r2SCAN+rVV10 run on Ba6IrO (space group P-31m) finished: volume scaling exponent of the magnetic moment = 0.81, bulk modulus −V(∂P/∂V) = 12.0 GPa
r²SCAN run on VCr3Al2C2 (space group P3m1) finished: volume scaling exponent of the magnetic moment = 2.75, bulk modulus −V(∂P/∂V) = 158 GPa
r²SCAN run on GdCr2Al20 (space group No. 227) finished: volume scaling exponent of the magnetic moment = 1.13, bulk modulus −V(∂P/∂V) = 93.6 GPa
r²SCAN run on VCo2Zn (space group Fm-3m) finished: volume scaling exponent of the magnetic moment = 1.74, bulk modulus −V(∂P/∂V) = 186 GPa
r²SCAN run on VPd4Zn (space group P4/mmm) finished: volume scaling exponent of the magnetic moment = 1.83, bulk modulus −V(∂P/∂V) = 165 GPa
r²SCAN run on LaNbGe (space group No. 129) finished: volume scaling exponent of the magnetic moment = 1.04, bulk modulus −V(∂P/∂V) = 71.6 GPa
r²SCAN run on Y3Sc3In2 (space group No. 47) finished: volume scaling exponent of the magnetic moment = 0.47, bulk modulus −V(∂P/∂V) = 55.1 GPa
r2SCAN+rVV10 run on Y5Bi3S (space group No. 193) finished: volume scaling exponent of the magnetic moment = 1.37, bulk modulus −V(∂P/∂V) = 71.5 GPa
r²SCAN run on GdCuAl3 (space group No. 107) finished: volume scaling exponent of the magnetic moment = 0.04, bulk modulus −V(∂P/∂V) = 92.3 GPa
r²SCAN run on YZr3Fe8 (space group R3m) finished: volume scaling exponent of the magnetic moment = 1.05, bulk modulus −V(∂P/∂V) = 126 GPa
r2SCAN+U run on V2O(BO3) (space group P21/c) finished: volume scaling exponent of the magnetic moment = 0.26, bulk modulus −V(∂P/∂V) = 166 GPa
r²SCAN run on La2ScSn2 (space group No. 127) finished: volume scaling exponent of the magnetic moment = 2.03, bulk modulus −V(∂P/∂V) = 61.0 GPa
r²SCAN run on Sr3BiO6 (space group No. 148) finished: volume scaling exponent of the magnetic moment = 0.12, bulk modulus −V(∂P/∂V) = 84.2 GPa
r²SCAN run on EuZn2As2 (space group P-3m1) finished: volume scaling exponent of the magnetic moment = 0.00, bulk modulus −V(∂P/∂V) = 63.0 GPa
r²SCAN run on LaCoRhGe2 (space group No. 119) finished: volume scaling exponent of the magnetic moment = 1.70, bulk modulus −V(∂P/∂V) = 111 GPa
r²SCAN run on SRO (space group No. 20) finished: volume scaling exponent of the magnetic moment = 3.56, bulk modulus −V(∂P/∂V) = 116 GPa; vs experiment: SrRuO3 (Pnma): bulk modulus = 171.7 GPa (polycrystal, 97% dense, ultrasonic pulse-echo)
r²SCAN run on CrMnPtGa (space group No. 216) finished: volume scaling exponent of the magnetic moment = 0.85, bulk modulus −V(∂P/∂V) = 125 GPa
r²SCAN run on Zr4FeAl (space group No. 124) finished: volume scaling exponent of the magnetic moment = 1.63, bulk modulus −V(∂P/∂V) = 105 GPa
r²SCAN run on TiAu4 (space group No. 87) finished: volume scaling exponent of the magnetic moment = 4.88, bulk modulus −V(∂P/∂V) = 157 GPa
r²SCAN run on Y2NbMnSi2 (space group No. 115) finished: volume scaling exponent of the magnetic moment = 0.80, bulk modulus −V(∂P/∂V) = 93.3 GPa
r²SCAN run on CrMnB4 (space group No. 191) finished: volume scaling exponent of the magnetic moment = 1.35, bulk modulus −V(∂P/∂V) = 200 GPa
r²SCAN run on HfCo4Zn (space group F-43m) finished: volume scaling exponent of the magnetic moment = 1.17, bulk modulus −V(∂P/∂V) = 173 GPa
r2SCAN+rVV10 run on NiFeTe2 (space group No. 115) finished: volume scaling exponent of the magnetic moment = 0.31, bulk modulus −V(∂P/∂V) = 30.0 GPa
r²SCAN run on Ni7Cu (space group No. 225) finished: volume scaling exponent of the magnetic moment = 0.77, bulk modulus −V(∂P/∂V) = 214 GPa